Simulation summary

formula, symmetry, measured, theory, result
sodium beta-alumina (NaAl11O17), -, "a = 5.61 Å (beta-alumina, 273 K, regression of lattice parameter data, value at 0 C)", optB88-vdW, cell length a 5.636 Å; c lattice constant 22.716 Å
Pb4Ga4GeS12, P-421c, "a = 12.673, c = 6.128 Å (tetragonal)", SCAN, cell length a 12.781 Å; c lattice constant 6.173 Å
CsCl-type zirconium cobalt, -, a = 3.197 Å (B2), BLYP, cell length a 3.234 Å
aluminum trihydride, R-3c, "a = 4.449, c = 11.804 Å (powder)", r2SCANh, cell length a 4.433 Å; c lattice constant 11.739 Å